Computed values

DFT (PBEsol) gives hexagonal U3O8 (initialized in the P-62m phase) (remark: doubtful) a calculated band gap Eg of 0.00 eV. In the lab, U3O8 (Amm2) shows a band gap of 1.89 eV (film, UV-vis spectroscopy).
DFT (r2SCAN) gives Cd2TeSO8 [#115] (external pressure of 0.5 GPa) (remark: doubtful: the cell may not be fully relaxed) a calculated band gap Eg of 2.79 eV.
mBEEF gives La9Ru2Sn3 [#164] (remark: doubtful: it includes the strain energy of another functional's geometry) a ΔEf of -0.56 eV atom⁻¹.
PBEsol+SOC predicts that FeB [#63] (parallel spins) has a net magnetization of 0.56 μB per atom. Measurements on FeB (Pnma) find a saturation moment per atom of 0.56 μB (extrapolated to 0 K).
DFT (r2SCAN) predicts that CdZrF6 [#148] has a calculated lowest direct bandgap of 7.135 eV.
GW (G₀W₀@r²SCAN) predicts that ordered Na0.8K0.2I [#166] (using the Na4AgI5 cell parameters) has a calculated lowest direct bandgap of 6.103 eV.
MACE-MPA-0 (machine-learned potential) predicts that Pb3Hg3SeTe5 [#8] has a compression modulus of 23 GPa.
DFT (r2SCAN) predicts that TiPdNi2Ge2 [#99] has a compression modulus of 160 GPa.